| compound | space group | system | method | remark | result | observed |
|---|---|---|---|---|---|---|
| tin (Sn) | Fm-3m | - | rev-vdW-DF2 | - | volume per atom 29 Å³/atom | Sn (I41/amd): volume 27.06 Å³/atom (298 K, diffraction) |
| ordered Mg₀.₅Zn₀.₅HfO₃ | R3 | - | r2SCAN meta-GGA | - | unit-cell parameter a 5.258 Å; lattice constant c 14.23 Å; volumetric mass density 7.936 g/cm³; mean NN distance 2.020 Å; shortest O–neighbor distance in the first coordination shell 2.011 Å; distance from O to its farthest first-shell neighbor 2.374 Å | - |
| Ga3As2Sb | Imm2 | -3% biaxial strain in the (100) plane | r2SCAN meta-GGA | - | calculated direct band gap 0.707 eV | - |
| Co10Pt5Ni | Pm | - | DFT (PBEsol) | - | volumetric mass density 13.98 g/cm³; mean NN distance 2.473 Å; unit-cell parameter a 4.457 Å; lattice parameter b 5.214 Å; lattice constant c 8.298 Å; β (conventional cell) 90.00 deg | - |
| Sc₂Ge₂Te₅ | P-3m1 | -1.6% biaxial strain in the (10-10) plane | HSE06 hybrid DFT | - | calculated energy band gap 0.9 eV | - |
| bismuth chloride (BiCl₃) | - | two-dimensional (2D) nanosheet, -0.8% uniaxial strain in its plane, at right angles to a shortest lattice vector | revPBE | - | electron effective mass m* 0.83 mₑ | - |
| AlTlMg₁₀ | C2 | - | r2SCAN meta-GGA | - | volume per atom 22 Å³/atom | - |
| GaScCu₂O₄ | P-3m1 | - | DFT (PBE) | - | second-order elastic constant C44 24.84 GPa; Voigt-Reuss-Hill Poisson ratio ν_VRH 0.338; aggregate compressional wave velocity VP 6.257 km s⁻¹; aggregate shear-wave velocity VS 3.097 km s⁻¹; elastic Debye temperature θD 449.6 K | - |
| VRuLa₂O₆ | P4/mmm | at 5 GPa | SevenNet-l3i5 (machine-learned potential) | - | volume per atom 12 Å³/atom | - |
| Co4Ag | C2 | +6.75% shear strain between [100] and [010] | DFT (PBEsol) | - | total magnetic moment per atom 1.3 μB per atom | - |
| Al₄Ga₂As₃Sb₃ | Cm | - | PET-OMAD-S (machine-learned potential) | - | elastic Debye temperature θD 294.4 K | - |
| ScInN2 | P3m1 | -3% biaxial strain in the (0001) plane | revPBE+D3(BJ)-ATM | without LO-TO splitting | highest-frequency Γ mode without LO–TO splitting 595 1/cm | - |
| TlLi3Se2 | Cmme | - | DFT (PBEsol) | - | volumetric mass density 3.430 g/cm³; mean NN distance 2.495 Å; unit-cell parameter a 7.528 Å; lattice parameter b 9.380 Å; lattice constant c 10.51 Å; mean distance between the thallium site and the 2 closest atoms 2.970 Å | - |
| Co₅Pd₃Si₈ | Cm | +2% uniaxial strain along [100] | DFT (PBE) | - | volume per atom 13 Å³/atom | - |
| ordered Co₂Si₀.₂₅Ge₀.₇₅ | P-6m2 | at 7.5 GPa | DFT (PBEsol) | - | volume per atom 11 Å³/atom | - |
| ordered ZnS₀.₅Se₀.₅ | P3m1 | +0.75% uniaxial strain along [11-20] | PET-OMat-S (machine-learned potential) | - | lowest Γ-point phonon frequency excluding acoustic modes (imaginary reported as negative) 62.24 1/cm | - |
| β-tin selenide | Cmcm | +2% biaxial strain in the (010) plane | rev-vdW-DF2 | without LO-TO splitting | highest-frequency Γ mode without LO–TO splitting 164 1/cm | - |
| ordered MoS₀.₅Se₁.₅ | - | two-dimensional (2D) nanosheet, +1.6% biaxial strain in its plane | optB86b-vdW | doubtful | electron affinity 4.6 eV | - |
| magnesium silicon nitride (MgSiN₂) | R3m | - | PBE+D4 | - | volume per atom 11 Å³/atom | - |
| α′-V₂NaO₅ | - | - | PBE+U | doubtful: a reported test of magnetic order or of stability may not show what is said of it | total magnetic moment per atom 0.1 μB per atom | - |
| NiRuSi₂ | P2₁ | -1% uniaxial strain along [001] | DFT (PBEsol) | - | unit-cell parameter a 4.571 Å; lattice parameter b 4.619 Å; lattice constant c 4.514 Å; volumetric mass density 7.523 g/cm³; mean NN distance 2.361 Å; shortest Ru–neighbor distance in the first coordination shell 2.369 Å | - |
| wurtzite boron phosphide | P6₃mc | - | MS2 | - | shear modulus (VRH average) 176.3 GPa; Hill-averaged Young's modulus 396.7 GPa; second-order elastic constant C11 435.6 GPa; second-order elastic constant C12 62.04 GPa; second-order elastic constant C13 26.45 GPa | BP (F-43m): shear modulus 157 GPa (polycrystal, derived from nanoindentation modulus and X-ray bulk modulus), Young's modulus 324 GPa |
| Pd₄LuP₂ | P4₂/mnm | - | DFT (PBEsol) | without LO-TO splitting | highest-frequency Γ mode without LO–TO splitting 369 1/cm | - |
| Al₂Pt₃Co₃ | Fmmm | spins ferromagnetic | DFT (PBEsol) | - | calculated energy band gap 0.0 eV | - |
| MgZnSSe | P3m1 | - | HSE06@PBE | - | calculated energy band gap 2.8 eV | - |
| TiAl3-type Ga₃Ta | - | -1% biaxial strain in the (001) plane | DFT-LDA | - | density of electronic states g(E) within roughly 0.2 eV on either side of the Fermi level 0.178 states/eV per atom; strain energy per atom 3.694 meV atom⁻¹; average in-plane normal stress (+ tensile, − compressive) -3.843 GPa | - |
| cubic perovskite calcium zirconate | - | - | WC | - | volume per atom 14 Å³/atom | volume 12.99 Å³/atom (diffraction) |
| PtPdSe₄O₁₀ | P-1 | - | HSE06@PBE | - | calculated energy band gap 2.2 eV | - |
| Al₂NiLa | Cmmm | +1.5% biaxial strain in the (001) plane, other dimensions held | DFT (PBEsol) | - | density of electronic states g(E) within roughly 0.2 eV on either side of the Fermi level 0.799 states/eV per atom; strain energy per atom 5.805 meV atom⁻¹; average in-plane normal stress (+ tensile, − compressive) 3.001 GPa | - |
| Ge5Si3 | R3m | +0.75% uniaxial strain along [0001] | SevenNet-0 (machine-learned potential) | - | volume per atom 22 Å³/atom | - |
| ordered In₀.₈Al₀.₂P | Imm2 | at 8 GPa | DFT (PBE) | - | unit-cell parameter a 4.007 Å; lattice parameter b 20.05 Å; lattice constant c 5.656 Å; volumetric mass density 4.685 g/cm³; mean NN distance 2.417 Å; shortest P–neighbor distance in the first coordination shell 2.313 Å | - |
| MoTa₂VSi₈ | P4/mmm | - | r2SCAN meta-GGA | - | density of electronic states g(E) within roughly 0.4 eV on either side of the Fermi level 0.265 states/eV per atom | - |